Calculated properties

At the r2SCAN+U+rVV10 level, MnTcI6 [R3] shows a net spin moment of 0.00 μ_B/atom. At the r2SCANh level, BiTh2ON [Cccm] shows a volume per atom of 21.7 Å^3/atom. At the r²SCAN level, pyrite-type platinum diphosphide shows a density ρ of 9.10 g/cm³, an energy above the lowest-energy combination of other phases of -352 meV per atom and an atomisation energy per atom of 4.94 eV/atom. Experimentally, it has a density of 9.25 g/cm³ (pyrite type, 298 K). According to r2SCAN+rVV10, Ba2OsH6 [Fm-3m] has an enthalpy of formation of -0.65 eV/atom. According to PBEsol+DMFT at 600 K, LuCrO3 (lutetium chromite) [#62] (double counting: following, kelvin: 600) has a magnetic-ion character at the poorer band edge in DMFT, set to 0 if gapless or if a wide band determines the gap of 78 % and a DMFT average long-lived local moment per Cr atom of 2.9 μB. At the r²SCAN level, CsHgBO3 [#15] shows a volume per atom of 21.1 Å^3/atom. At the r2SCAN+U level, the magnesium iron fluoride MgFeF6 [#2] shows a net spin moment of 0.00 μ_B/atom. At the r2SCAN+rVV10 level, CuRhP2S6 [P-31c] shows a net spin moment of 0.00 μ_B/atom. According to GGA-PBEsol, the lanthanum iridium boride LaIr3B2 [#191] has a volume per atom of 13.7 Å^3/atom. In the lab, LaIr3B2 (P6/mmm) shows a volume of 13.82 Å³/atom (diffraction). At the GGA-PBE level, EuCl2 (europium dichloride) [#62] shows a volume per atom of 26.1 Å^3/atom. According to r²SCAN, intermetallic Co2FeAl [#225] has an enthalpy of formation of -0.39 eV/atom. Experiment gives Co2FeAl (alloy, Pm-3m) a formation enthalpy of -90 kJ/mol (298 K, high-temperature direct synthesis calorimetry). According to r²SCAN, KTlLaNbO5 [#129] has a calculated E_g^dir of 3.02 eV. At the r²SCAN level, lanthanum dititanate pyrochlore shows a volume per atom of 12.9 Å^3/atom. Experimentally, La2Ti2O7 (P21) has a volume of 12.65 Å³/atom (diffraction). At the DD-r2SCANH with spin-orbit coupling level, B2 cesium chloride shows a calculated energy band gap of 8.48 eV. In the lab, it shows a band gap of 8.3 eV. At the r2SCAN+rVV10 level, CsCdI3 (cesium cadmium triiodide) [#62] shows a calculated energy band gap of 1.18 eV. At the r2SCAN+U level, the copper vanadium chloride CuVCl3 [#167] shows an enthalpy of formation of -1.15 eV/atom. At the r²SCAN level, intermetallic LiMgInPb3 [#5] shows a volume per atom of 26.4 Å^3/atom. According to r2SCAN+U, with Eu²⁺ and U = 5 eV, EuBrCl [#62] has an energy position of the first unoccupied 4f state from r²SCAN+U of 11.5 eV and an uppermost filled 4f level position calculated with r2SCAN + Hubbard U of 1.1 eV. At the r²SCAN level, SrSi2S5 [#122] shows a volume per atom of 23.8 Å^3/atom. According to r2SCAN+U, Ni7In2Si8O26 [P-1] has a volume per atom of 10.2 Å^3/atom. According to r2SCAN+U, monoclinic double perovskite Pb2CoTeO6 [#14] has a volume per atom of 12.9 Å^3/atom. When Pb2CoTeO6 (Fm-3m) is measured, the volume is 12.82 Å³/atom (diffraction). At the GGA-PBE level, intermetallic TmPdSn [#62] shows a density ρ of 10.02 g/cm³, an energy above the lowest-energy combination of other phases of 24 meV per atom and a D(E_F) of 0.43 per eV per atom. At the GGA-PBE level, NaNiF3 (sodium nickel fluoride) [#62] shows a density ρ of 3.90 g/cm³, an energy above the lowest-energy combination of other phases of -43 meV per atom and an atomisation energy per atom of 4.02 eV/atom. At the GGA-PBE level, U4Ge2C3 [#123] shows a density ρ of 12.38 g/cm³, an atomisation energy per atom of 6.36 eV/atom and a D(E_F) of 1.501 per eV per atom. According to the Bethe-Salpeter equation (on r2SCAN's bands), PbCdOCl2 [#12] (gap: HSE06) has a BSE-calculated electron–hole binding energy of the lowest-lying spin-singlet exciton of 0.519 eV, a first bright exciton energy above S_1 of 363 meV and a singlet–triplet exchange splitting of the lowest exciton of 228.6 meV. At the r²SCAN level, the uranium cobalt phosphide UCo2P2 [#139] shows a volume per atom of 14.0 Å^3/atom. According to HSE, the zinc beryllium chromium nitride ZnBe2CrN4 [#82] has a calculated E_g^dir of 2.42 eV. According to GGA-PBE, AlF3 (aluminium fluoride) [#221] (non-spin-polarized) has a shear modulus μ of 76 GPa and a Young's modulus of elasticity of 188 GPa. At the GGA-PBE level, intermetallic Li3Hg [#225] shows an enthalpy of formation of -0.29 eV/atom. According to r2SCAN+rVV10, the sodium nickel sulfide NaNi2S3 [#164] has an enthalpy of formation of -0.66 eV/atom. According to r²SCAN, MgPoO3 [#173] has a net spin moment of 0.00 μ_B/atom. According to r2SCAN+rVV10, the thallium barium telluride Tl4BaTe3 [#166] has an enthalpy of formation of -0.76 eV/atom.